First-principles data

formula, space group, system, theory, remark, result, experiment
HgGeTe, C2/m, -, DFT-PBEsol, -, calculated bandgap energy 0.00 eV, -
orthorhombic potassium niobate, -, under 10 GPa pressure, DFT-PBEsol, -, atomic volume 12.1 Å^3/atom, KNbO3 (Amm2) at ambient pressure: volume = 12.94 Å³/atom (diffraction)
C5BCl2MnO5, Fdd2, under 2 GPa pressure, rVV10, -, atomic volume 14.8 Å^3/atom, "C5BCl2MnO5 (Fdd2) at ambient pressure: volume = 17.30 Å³/atom (173 K, diffraction)"
Zr5Zn4Al, P4/mmm, -, DFT-PBEsol, -, density of states within about 0.2 eV of the Fermi energy 0.674 states/eV per atom, -
CB4Cl6O, R3m, -, HSE06+BSE, doubtful: the result may have an error that comes from the set-up or the analysis, spectral position of the lowest-energy bright exciton 3.569 eV, -
AgInSe2, R-3m, +2.4% shear strain between [0001] and [11-20], DFT (LDA), -, density of states within about 0.2 eV of the Fermi energy 0.285 states/eV per atom; mean Fermi speed 3.939 10⁵ m/s, -
FePd8, I4/mmm, "spin-polarized, FM", DFT-r2SCAN, -, unit-cell parameter a 8.262 Å; unit-cell parameter c 3.884 Å; density ρ 11.37 g cm⁻³; mean NN distance 2.708 Å, -
Cd4Zn4Se7Te, P3m1, shear strain of +6.75% between the [11-20] and [0001] directions, DFT-r2SCAN, -, strain energy E_s 5.655 meV atom⁻¹; shear stress 1.004 GPa, -